First-principles data

Task: estimate the r2SCAN+rVV10 result for Ge3TeSe2 (space group Cmc21).
Answer: volume per atom 25.5 Å3/atom

Q: What does r²SCAN give for Heusler ScCo2Ga?
A: The volume per atom is 13.3 Å3/atom.

Q: What does r2SCAN+rVV10 give for HfMo31S64 (space group P-6m2)?
A: The volume per atom is 18.1 Å3/atom.

Task: estimate the r²SCAN result for Mg2Ir (space group I4/mmm).
Answer: volume per atom 16.5 Å3/atom

Q: What does r²SCAN give for NdVGe3 (space group P63/mmc)?
A: The volume per atom is 19.2 Å3/atom.

Task: estimate the r2SCAN+U result for BaCo3(P2O7)2 (space group P21/c).
Answer: volume per atom 12.1 Å3/atom
In experiments on it, the volume is 11.99 Å³/atom (293 K, diffraction).

Q: What does r²SCAN give for Dy3Au3As4 (space group I-43d)?
A: The volume per atom is 21.3 Å3/atom.

Q: What does r2SCAN+rVV10 give for hexagonal Laves phase TaCr2?
A: The volume per atom is 13.6 Å3/atom.
When it is measured, the volume is 14.11 Å³/atom (diffraction).

Q: What does r²SCAN give for AgHg2GaS4 (space group I-4)?
A: The volume per atom is 23.7 Å3/atom.

Task: estimate the r²SCAN result for Zn2OSe (space group I-42d).
Answer: volume per atom 16.4 Å3/atom

Q: What does r2SCAN+rVV10 give for Sc3InO6 (space group R-3)?
A: The volume per atom is 12.2 Å3/atom.

Task: estimate the GGA-PBEsol result for Sc5Ge2Te2 (space group Cmce).
Answer: volume per atom 21.0 Å3/atom

Task: estimate the HSE result for CuZn2AlS4 (space group I-42m).
Answer: volume per atom 19.3 Å3/atom

Task: estimate the rev-vdW-DF2 result for gamma-platinum dibismuthide.
Answer: volume per atom 26.4 Å3/atom
As measured, PtBi2 (Pa-3) has a volume of 25.08 Å³/atom (diffraction).

Task: estimate the r2SCAN+rVV10 result for Bi3ScS6 (space group R-3).
Answer: volume per atom 26.1 Å3/atom

Task: estimate the r²SCAN result for Th4AlGe (space group I422).
Answer: volume per atom 28.1 Å3/atom

Q: What does r²SCAN give for La2Pd6Zn (space group P-3m1)?
A: The volume per atom is 18.9 Å3/atom.

Q: What does r²SCAN give for Tb2NiIr (space group P21/m)?
A: The volume per atom is 20.7 Å3/atom.

Task: estimate the r²SCAN result for Hf2Zr2O (space group P4/mmm).
Answer: volume per atom 18.5 Å3/atom

Q: What does r2SCAN+U give for Ba8Ca8Mo7SeF56 (space group P1)?
A: The volume per atom is 15.1 Å3/atom.

Q: What does r2SCANh give for Sr20BiAu7O32 (space group Fmm2) (no spin)?
A: The volume per atom is 15.2 Å3/atom.

Task: estimate the r²SCAN result for rosiaite (lead metaantimonate).
Answer: volume per atom 14.7 Å3/atom
When PbSb2O6 (P-31m) is measured, the volume is 14.54 Å³/atom (diffraction).

Task: estimate the r2SCANh result for Ti4SiN2 (space group Cmcm).
Answer: volume per atom 12.0 Å3/atom

Q: What does r2SCAN+rVV10 give for Cs2NaGaF6 (space group R-3m)?
A: The volume per atom is 16.5 Å3/atom.

Task: estimate the r2SCAN+rVV10 result for Pr3Th5As8 (space group R-3m).
Answer: volume per atom 27.2 Å3/atom

Task: estimate the r²SCAN result for Sc24Ge8ON16 (space group P-6m2) (no spin).
Answer: volume per atom 13.8 Å3/atom

Q: What does r²SCAN give for double perovskite Sr2CoTeO6?
A: The volume per atom is 12.6 Å3/atom.

Q: What does r²SCAN give for Ag16Hg7Ge8NbO32 (space group P1)?
A: The volume per atom is 15.1 Å3/atom.

Q: What does r²SCAN give for silver niobate (AgNbO3) (space group C2/m)?
A: The volume per atom is 16.1 Å3/atom.
Experimentally, AgNbO3 (Pbcm) has a volume of 12.15 Å³/atom (292 K, diffraction).

Q: What does r²SCAN give for bcc cobalt?
A: The volume per atom is 10.9 Å3/atom.
As measured, Co (Fm-3m) has a volume of 11.13 Å³/atom (291 K, diffraction).

Q: What does r²SCAN give for Th2Cu2In (space group Cmmm)?
A: The volume per atom is 23.1 Å3/atom.

Q: What does HSE06+D3 give for NbTe16Se7O56 (space group Cm)?
A: The volume per atom is 15.1 Å3/atom.